Computed values

(010)-oriented triclinic GaCsCl3 surface [P-1], 13.3 Å film / PBEsol / valence band maximum below the vacuum level 5.90 eV
MoRu3 [P63/mmc] / r2SCAN / calculated band gap 0.00 eV
FeP4 [C2221] / PET-OMat-S (machine-learned potential) / formation enthalpy -0.39 eV atom⁻¹
Zr3SnO8 [Immm] / r2SCAN / mean atomic volume 12.7 Å3/atom
rock-salt InSe [Fm-3m], (001) surface, 11.6 Å film / r²SCAN+SOC (remark: doubtful) / workfunction 4.27 eV [expt.: InSe (R3m): work function 4.5 eV ((001) face, XPS secondary-electron cutoff)]
(100)-oriented tetragonal TiCeGe surface [P4/nmm], 8.0 Å film / PBEsol / workfunction 2.91 eV
monoclinic CdI3 [C2] / DD-r²SCANH / calculated largest gap near E_F 3.596 eV / calculated HOMO-LUMO energy gap ΔE_HL 3.596 eV
(100)-oriented orthorhombic ordered Cd0.2Zn0.8S surface [Imm2], 3.8 Å film / LDA (remark: doubtful: it includes the strain energy of another functional's geometry) / surface formation energy 0.58 J/m2
monoclinic Pt8LaSr3 [Cm] / PBEsol / N(E) within ~0.4 eV of E_F 0.589 states/eV per atom
Sr2Ag3In6 [P31m], neutral In vacancy (10-fold site), 33-atom cell / HSE06 / N(E) within ~0.4 eV of E_F 0.387 states/eV per atom
(11-20)-oriented trigonal AlGeO3 surface [P-31m], 7.3 Å film / PET-OMat-S+D3(BJ) (machine-learned potential) / surface formation energy 1.59 J/m2
orthorhombic ordered W0.5Mo0.5Se1.5Te0.5 [Pmm2] / HSE06 / calculated largest gap near E_F 0.999 eV / calculated HOMO-LUMO energy gap ΔE_HL 0.999 eV
monoclinic Al2Ag5CuNi2 [Pm] / MACE-MPA-0 (machine-learned potential) / bulk modulus B_0 91 GPa
trigonal Al3AuPt2Zr3 [P31m] / r²SCAN+SOC / N(E) within ~0.4 eV of E_F 0.479 states/eV per atom
SrMg9Y2 [R-3m], neutral Y vacancy, 48-atom cell, from the pure elements / PBEsol / E_form 1.90 eV
monoclinic Au8Pt4Ca [C2/m], neutral missing Au atom (v(Au)) (next to 5 Au, 1 Ca and 4 Pt), 26-atom cell, from the pure elements / PET-OMAD-S (machine-learned potential) / E_form 0.84 eV